Q: What does r²SCAN give for NiPt3Al6 (P-3m1, trigonal)?
A: The average volume per atom is 15.4 Å^3/atom.

Task: estimate the r²SCAN result for a neutral oxygen vacancy (V(O)) in Ca3Sc9O16 (Pm, monoclinic).
Answer: change in total supercell magnetisation on introducing a vacancy 0.99 μ_B

Q: What does r²SCAN give for CrTe7O16 (P1, triclinic)?
A: The modulus of rigidity is 34 GPa and the E is 77 GPa.

Task: estimate the r2SCAN+U result for K16NiMo7O32 (Pm, monoclinic) (spin polarization neglected).
Answer: mass density 3.09 g/cm3

Task: estimate the r2SCAN+rVV10 result for BiInS3(0001) surface (P321, trigonal).
Answer: ionisation energy 6.74 eV

Task: estimate the r²SCAN result for Ba3SrTi6HO13 (Cmmm).
Answer: mass density 5.51 g/cm3, E_compound − E_competing phases 42 meV/atom, crystal binding energy relative to isolated atoms 6.22 eV per atom and electronic DOS g(EF) 0.14 per eV per atom

Q: What does HSEsol give for NaLi2Sr8Cu2Si4Cl5 (R-3m)?
A: The average volume per atom is 25.4 Å^3/atom.

Task: estimate the HSE result for Ag2BiBr2F3 (P-1, triclinic).
Answer: calculated Eg 2.95 eV

Task: estimate the r²SCAN result for Ru2PS3(001) surface (P2_1, monoclinic).
Answer: non-dissociative H2O adsorption energy with the r2SCAN functional -0.78 eV

Task: estimate the r²SCAN result for Ca2AlNbO6 (R3, rhombohedral).
Answer: formation energy -3.20 eV per atom

Q: What does r2SCAN+rVV10 give for Hf8InSi8Sb4Te4 (Cmmm, orthorhombic)?
A: The incompressibility is 62 GPa.

Q: What does r²SCAN give for Ru3Ir2ZnSi4 (C2/m, monoclinic)?
A: The net spin moment is 0.00 Bohr magnetons per atom.

Q: What does r²SCAN give for Ca2MnO4(001) surface (Pbam, orthorhombic)?
A: The specific surface energy is 1.08 J/m2.

Task: estimate the r2SCAN+rVV10 result for BiAlO4 (Cmmm).
Answer: incompressibility 199 GPa

Task: estimate the HSE result for ordered AgAu2Ga1.5Al1.5O6 (Pc, monoclinic).
Answer: calculated smallest valence-to-conduction band separation at the same k-point 2.56 eV, calculated SOC-corrected band gap 2.25 eV, mass density 7.30 g/cm3 and E_compound − E_competing phases 171 meV/atom

Q: What does r²SCAN give for BaZnO2(011) surface (Cmcm, orthorhombic) (remark: on (011), next to Ba and O)?
A: The r²SCAN barrier height Eb for dissociative chemisorption of gaseous H2 is 0.21 eV, the r²SCAN barrier height ΔE‡ for dissociating adsorbed H2 is 0.32 eV, the r2SCAN TS energy for H2 dissociation relative to the gas-phase molecule and clean surface is 0.21 eV and the H2 dissociated-state energy with the fragments next to each other (r2SCAN meta-GGA) is 0.10 eV.

Q: What does r²SCAN give for ordered Mg0.25Zn0.75O(100) surface (Pmn2_1, orthorhombic)?
A: The specific surface energy is 1.27 J/m2.

Q: What does r2SCAN+rVV10 give for MoGa6Al7Sb6As7F (R3, rhombohedral)?
A: The calculated Eg is 0.00 eV.

Task: estimate the r²SCAN result for Mo6CuZn3N2 (R32, rhombohedral).
Answer: incompressibility 247 GPa

Q: What does r²SCAN give for BiAsO4 (I4_1/a, tetragonal)?
A: The self-trapping energy EST of a hole is 0.18 eV and the depth of the in-gap state of the self-trapped hole is 1.55 eV.

Q: What does r²SCAN give for the (110) surface of Ba2GaNbO6 (Fm-3m)?
A: The specific surface energy is 1.13 J/m2.

Q: What does HSE give for Cu4In3Si4BS16 (P-4)?
A: The calculated Eg is 3.03 eV.

Task: estimate the r²SCAN result for Cr(211) surface (Im-3m, cubic).
Answer: work function Φ 3.95 eV
In experiments on Cr (Im-3m), the work function is 4.5 eV.

Q: What does r2SCAN+rVV10 give for Cs2HfO3 (Cmce, orthorhombic)?
A: The ⟨γ⟩_Wulff is 0.38 J/m2, the Wulff area ratio A_{hkl}/A_total for the dominant form is 50 %, the flatness of the Wulff polyhedron is 1.38, the particle elongation (Gibbs–Wulff construction) is 2.24, the Wulff crystal sphericity is 0.75 and the formation energy of a 5-nanometer particle is -2.572 eV per atom.

Task: estimate the r2SCAN+rVV10 result for PdSe2O5 (C2/c, monoclinic).
Answer: mass density 4.98 g/cm3, E_compound − E_competing phases -9 meV/atom and crystal binding energy relative to isolated atoms 3.74 eV per atom

Q: What does r²SCAN give for Mg10Sb2Te7 (Imm2, orthorhombic)?
A: The ion-clamped dielectric constant (r²SCAN) is 5.62.

Q: What does GGA-PBEsol give for HfPd2Ag2(010) surface (Cmcm, orthorhombic)?
A: The specific surface energy is 1.24 J/m2.

Q: What does HSE give for zircon-type YVO4?
A: The formation energy is -3.15 eV per atom.

Q: What does r²SCAN give for Mg5Nb4O15 (P-3, trigonal)?
A: The net spin moment is 0.00 Bohr magnetons per atom.

Q: What does HSE give for rhombohedral β-CuSCN?
A: The calculated smallest valence-to-conduction band separation at the same k-point is 3.76 eV.
In the lab, CuSCN (rhombohedral beta-CuSCN, R3m) shows a smallest direct gap of 3.84 eV (film, UV-vis absorption).

Task: estimate the r²SCAN result for ZnBeS2 (Pmc2_1, orthorhombic).
Answer: modulus of rigidity 48 GPa and E 122 GPa

Task: estimate the r2SCAN+D4 result for WS (P6_3/m, hexagonal).
Answer: net spin moment 0.00 Bohr magnetons per atom